* Ca3MgGe6 (Pm, No. 6): vdW-DF-cx (remark: doubtful: it includes the strain energy of another functional's geometry) E_f -0.3 eV atom⁻¹
* Ta3RhFe2Al3 (P-62m, No. 189): hybrid DFT (HSE06) lowest zone-centre optic mode frequency (negative when imaginary) 75.01 cm⁻¹
* eta-Mn3N2, spin-polarized, FM: DFT (PBEsol) V/N 9 A^3/atom
* Hf3Co2Ni3 (P-62m): DFT (r2SCAN) V/N 14 A^3/atom
* BaRh2Sn (P6_3/mmc, No. 194), (10-10) biaxial strain, ε = -2%: PET-MAD-S 1.6 (machine-learned potential) V/N 25 A^3/atom
* AgGa2S3Cl (Cm, No. 8): DFT (PBEsol) elastic Debye temperature θ_D 233.1 K
* Ca5PdAg4 (P4/mmm, No. 123), +1% uniaxial deformation along [100], cell otherwise fixed: DFT (r2SCAN) ⟨d_NN⟩ 3.158 Å, shortest Pd–X distance (X in the first shell) 3.086 Å, maximum distance from Pd to its first-shell neighbors 3.086 Å
* CrGeF4 (C2/c, No. 15): hybrid DFT (HSE06) (remark: not the ground state) calculated energy band gap 3.0 eV
* Pd4CuAgSn2 (P4/nmm, No. 129), under 8 GPa: TM average DOS within approximately ±0.4 eV of the Fermi level 0.385 states/eV per atom
* Zr2Ag (I4/mmm): vdW-DF2 V/N 23 A^3/atom; vs expt.: volume = 21.08 Å³/atom (diffraction)
* 27H-SiC: hybrid DFT (HSE06) calculated energy band gap 2.9 eV; vs expt.: SiC (α (hexagonal), P63mc): band gap = 3.0 eV
* MgFeIrSn (F-43m): MS-B86bl E_f -0.1 eV atom⁻¹
* Na2H4InO4Cl (P4/nmm, No. 129): GAM V/N 14 A^3/atom
* CaTiRhP2 (I-4m2, No. 119), same cell size and shape as CaMnRhP2: PBEsol+DMFT calculated energy band gap 0.0 eV
* CePtSi (I4_1md, No. 109), under 4.5 GPa: DFT (PBEsol) average DOS within approximately ±0.2 eV of the Fermi level 1.516 states/eV per atom
* C4H5N3O5 (P-1, No. 2), (001) biaxial strain, ε = -2.4%: SOGGA (remark: doubtful) electron band mass 4.98 m₀